With r²SCAN, we obtain for copper stannate (CuSnO3) (#148) a V/N of 11.3 Å³/atom.
With LDA, we obtain for MgCaAl4O8 (F-43m) (remark: doubtful) a hole eff. mass (directional harmonic avg.) of 3.562 m_e.
With MACE-MPA-0 (machine-learned potential), we obtain for Co2Pt2PbGe (#187) a V/N of 16.1 Å³/atom.
With r²SCAN, we obtain for CuInGeSe4 (I-4) (-2% biaxial strain in the (001) plane) an E_strained − E_unstrained of 2.668 meV atom⁻¹ and a direction-averaged in-plane stress σ_ip (positive for tension) of -0.801 GPa.
Calculations on Ga5AlN6 (#8) (under biaxial strain of +0.8% in the (010) plane) with SevenNet-l3i5 (machine-learned potential) yield an E_strained − E_unstrained of 1.669 meV atom⁻¹ and a direction-averaged in-plane stress σ_ip (positive for tension) of 2.910 GPa.
With PBE, we obtain for monoclinic Ba2BiTaO6 a shortest Bi nearest-neighbor distance of 2.364 Å.
Calculations on ErCr6Pb6 (#65) with PBE yield a ΔE_f of 0.37 eV atom⁻¹.
With EAM (force field), we obtain for TiAl2 (Cmmm) (-0.75% biaxial strain in the (001) plane) a V/N of 17.0 Å³/atom. Experimentally, unstrained TiAl2 (Cmmm) has a volume of 16.09 Å³/atom (diffraction).
Calculations on a sheet of HfWSe4 with PBE yield a work function of 4.80 eV.
With PET-OMAD-S+D3(BJ) (machine-learned potential), we obtain for ordered BaZr0.5Ti0.5O3 (#123) a V/N of 13.4 Å³/atom.
With PBEsol, we obtain for FePd3 (Pmmm) a lowest Γ-point phonon frequency excluding acoustic modes (imaginary reported as negative) of 97.66 cm⁻¹.
Calculations on inverse Heusler Mn2NiSi (F-43m) with PBEsol (remark: not the ground state) yield a V/N of 11.0 Å³/atom.